DFT results

sodium hexachlorohafnate (Na₂HfCl₆) (R-3, no. 148) by HSE06+D3 -> calculated minimum vertical gap between the valence and conduction bands 5.54 eV, calculated band gap in the presence of spin-orbit coupling 5.42 eV, crystal density 3.26 g/cm^3, energy above the convex hull of competing phases 9 meV per atom
Ca₂CuO₂Br (R-3m, no. 166) by DFT-HSE06 -> calculated minimum vertical gap between the valence and conduction bands 4.26 eV, calculated band gap in the presence of spin-orbit coupling 4.18 eV, crystal density 3.69 g/cm^3, energy above the convex hull of competing phases -16 meV per atom
TlGeVO₅ (P3₁, no. 144) by DFT-HSE06 -> calculated minimum vertical gap between the valence and conduction bands 3.91 eV
CdTiO3 (Pna21) by DFT-HSE06 -> calculated minimum vertical gap between the valence and conduction bands 3.98 eV, calculated band gap in the presence of spin-orbit coupling 3.98 eV; vs experiment: CdTiO3 (phase not stated): band gap = 2.8 eV; CdTiO3 (Pnma): band gap = 2.8 eV (powder, diffuse reflectance)
TiGeO₄ (I-4m2, no. 119) by DFT-HSE06 -> calculated minimum vertical gap between the valence and conduction bands 4.30 eV
Cs2LiPO4 (F-43m) by DFT-HSE06 -> calculated minimum vertical gap between the valence and conduction bands 6.82 eV
antifluorite potassium selenide (Fm-3m, no. 225) by DFT-HSE06 -> calculated minimum vertical gap between the valence and conduction bands 3.09 eV, crystal density 2.28 g/cm^3, energy above the convex hull of competing phases -193 meV per atom; vs experiment: density = 2.3 g/cm³
Cu₂Nb₇TcO₂₀F (Cm, no. 8) by DFT-HSE06 -> calculated minimum vertical gap between the valence and conduction bands 1.89 eV
molybdenum sulfide selenide (MoSeS) (P-6m2, no. 187) by DFT-HSE06 -> calculated minimum vertical gap between the valence and conduction bands 1.03 eV, calculated band gap in the presence of spin-orbit coupling 0.89 eV; vs experiment: MoSeS (P3m1): optical gap = 1.78 eV (film, 1 layer, 0 K, photoluminescence of the neutral exciton)
K₂PbSnI₂Cl₄ (P2₁/c, no. 14) by r2SCAN+rVV10 -> calculated minimum vertical gap between the valence and conduction bands 2.10 eV
rubidium potassium vanadium oxide (RbK₂VO₄) (Pnma, no. 62) by DFT-HSE06 -> calculated minimum vertical gap between the valence and conduction bands 5.64 eV, calculated band gap in the presence of spin-orbit coupling 5.64 eV
lithium calcium tin telluride (Li₂Ca₂Sn₂Te₅) (P-3m1, no. 164) by DFT-r2SCAN -> calculated minimum vertical gap between the valence and conduction bands 1.06 eV
bismuth orthoborate (BiBO₃) (R-3c, no. 167) by DFT-HSE06 -> calculated minimum vertical gap between the valence and conduction bands 4.46 eV
Hf₂ZrTaO₃NS₄ (P1, no. 1) by DFT-r2SCAN -> calculated minimum vertical gap between the valence and conduction bands 2.95 eV
radium indium selenide (Ra₃In₄Se₅) (P-3m1, no. 164) by DFT-HSE06 -> calculated minimum vertical gap between the valence and conduction bands 1.56 eV, calculated band gap in the presence of spin-orbit coupling 1.41 eV
Pb2PtSe2 (P1) by DFT-r2SCAN -> calculated minimum vertical gap between the valence and conduction bands 0.32 eV